rock salt CsH by DFT (PBEsol) → bulk modulus 10 GPa; vs experimental value: bulk modulus = 8 GPa (powder, high-pressure X-ray diffraction)
alpha-BeO, external pressure of 3 GPa by PET-OMAD-S (machine-learned potential) → bulk modulus 223 GPa; vs experimental value: BeO (P63mc) at ambient pressure: bulk modulus = 220.1 GPa (298 K, isothermal)
Si4GeC3 [P-43m, No. 215] by DFT (PBEsol) → bulk modulus 162 GPa
BeZnS2 [P-4m2, No. 115] by MACE-MPA-0 (machine-learned potential) → bulk modulus 80 GPa
Ta2NbN3 [P-6m2, No. 187] by PET-OMAD-S (machine-learned potential) → bulk modulus 309 GPa
TiWRuIr [P4mm, No. 99] by DFT (PBEsol) → bulk modulus 249 GPa
alpha-ThSi2-type CaSi2 by DFT (PBEsol) → bulk modulus 65 GPa
baddeleyite-type HfO2 by DFT (PBEsol) (remark: doubtful) → bulk modulus 203 GPa; vs experimental value: bulk modulus = 195 GPa (X-ray diffraction under pressure)
AgAuSn [R3m, No. 160] by PET-MAD-S 1.6 (machine-learned potential) → bulk modulus 74 GPa
InAl3P4 [P-43m] by DFT (PBEsol) → bulk modulus 82 GPa
stolzite (PbWO4) by PET-OMAD-S (machine-learned potential) → bulk modulus 70 GPa; vs experimental value: bulk modulus = 67 GPa
Ti2MoCN2 [I4/mmm] by DFT (PBEsol) → bulk modulus 316 GPa